Simulation summary

tetragonal sodium vanadium tungsten iodide NaVWI6 in P42/m, tetragonal by r²SCAN+U+rVV10 (remark: not an altermagnet, but too close in energy to one to be ranked) -> current spin polarization P (maximized over direction) 0.00 %, largest altermagnetic splitting between spin-up and spin-down bands 0.00 eV, average altermagnetic spin splitting 0.000 eV
monoclinic tantalum diarsenide in P21/c, monoclinic by r²SCAN -> mean atomic volume 20 A^3/atom
spinel ZnCr2S4 in Fd-3m by r²SCAN -> magnetic moment 0.9 μB/atom [measured: saturation moment per atom = 0.8571 μB (single crystal, in a saturating field, 1.5 K, pulsed-field magnetisation)]
Sb2O3F4 in C2/c, (100) surface by r²SCAN -> specific surface energy 0.0 J/m²
tetragonal manganese zirconium selenide MnZrSe3 in I41/amd, tetragonal by r²SCAN+rVV10 -> max. atomic moment 4.34 Bohr magnetons, magnetization 0.00 T, ferromagnetic stabilization energy relative to the lowest competing magnetic order -54 meV per magnetic atom
orthorhombic cobalt scandium zirconium oxide CoSc2ZrO6 in Ibca, orthorhombic by r²SCAN+U -> computed direct gap Eg^dir 3.73 eV
cubic intermetallic Mn2TaAl in Fm-3m, cubic by GGA-PBEsol -> enthalpy of formation -0.3 eV per atom
tetragonal zinc gallium selenide ZnGaSe2 in I-42m, tetragonal by r²SCAN+rVV10 -> theoretical density 4.91 g/cm3, formation energy ΔEcp relative to the most competing phases 242 meV atom⁻¹, cohesive energy 3.04 eV per atom, total DOS at the Fermi energy 0.03 per eV per atom
monoclinic holmium orthovanadate in P21/c, monoclinic by HSE (remark: 4f levels left out) -> computed energy band gap 4.9 eV [measured: HoVO4 (I41/amd): band gap = 3.79 eV (optical absorption)]
chalcopyrite ZnGeAs2 in I-42d by r²SCAN+rVV10 -> bulk modulus 73 GPa
RbBe2(BO3)F2 in R32, (0001) surface, another cut by r²SCAN (remark: may be polar) -> specific surface energy 1.7 J/m²
rhombohedral lanthanum oxide La4O5 in R-3m, rhombohedral by r²SCAN -> max. atomic moment 0.14 Bohr magnetons, magnetization 0.01 T, absolute spin polarisation at the Fermi level 45 %, ferromagnetic stabilization energy relative to the lowest competing magnetic order 42 meV per magnetic atom